{"formula": "In12ZnEuSe7S7", "sg": "R3, #146", "xc": "r2SCAN+rVV10", "atomic volume [Å^3/atom]": 28.4}
{"formula": "tetracalcium trialuminate", "sg": "I-43m, #217", "xc": "hybrid DFT (HSE06)", "atomic volume [Å^3/atom]": 14.8, "measured": "volume = 15.12 Å³/atom (diffraction)"}
{"formula": "Al3TlRbCs3S8", "sg": "P-1, #2", "case": "Be atom occupying an Al lattice site", "xc": "derived from HSE06, and from the study of a defect (r2SCAN, against HSE06's band edges, with one trapped carrier's self-interaction removed)", "distance from the dopant's acceptor transition level to the nearer of the VBM and CBM [eV]": 1.30}
{"formula": "HfP2S6", "sg": "P4_2/m, #84", "xc": "r2SCAN+rVV10", "mass density [g cm⁻³]": 3.41, "ΔE vs. competing phases [meV/atom]": 14, "cohesion energy [eV atom⁻¹]": 4.35}
{"formula": "RuB", "sg": "P-6m2", "case": "(21-31) surface", "xc": "DFT (r2SCAN)", "surface formation energy [J/m2]": 3.05}
{"formula": "Pb3Se2S", "sg": "Cmcm, #63", "xc": "HSE06 with spin-orbit coupling", "offset of the lowest direct bandgap above the fundamental bandgap (HSE06 hybrid functional with spin–orbit interaction) [eV]": 0.00, "HSE06 band gap reduction due to spin-orbit coupling [eV]": 0.40}
{"formula": "Al6Ni9Si10", "sg": "R-3m, #166", "xc": "DFT (r2SCAN)", "mass density [g cm⁻³]": 4.93, "ΔE vs. competing phases [meV/atom]": 11, "cohesion energy [eV atom⁻¹]": 4.91, "electronic DOS g(EF) [per eV per atom]": 0.18}
{"formula": "HfSnN2", "sg": "R3m", "xc": "hybrid DFT (HSE06)", "calculated smallest valence-to-conduction band separation at the same k-point [eV]": 2.32}
{"formula": "TaTi2C2N", "sg": "P-3m1, #164", "xc": "DFT (r2SCAN)", "modulus of elasticity in shear [GPa]": 213, "elastic modulus [GPa]": 516}
{"formula": "NiLa4Li", "sg": "F-43m, #216", "xc": "DFT (r2SCAN)", "mass density [g cm⁻³]": 5.70, "cohesion energy [eV atom⁻¹]": 3.76, "electronic DOS g(EF) [per eV per atom]": 1.316}
{"formula": "ZnCdTh2As2N2", "sg": "Pccm, #49", "xc": "r2SCAN+rVV10", "atomic volume [Å^3/atom]": 19.4}
{"formula": "Be3GePN5", "sg": "C2", "case": "(10-3) surface", "xc": "DFT (r2SCAN)", "surface formation energy [J/m2]": 2.31}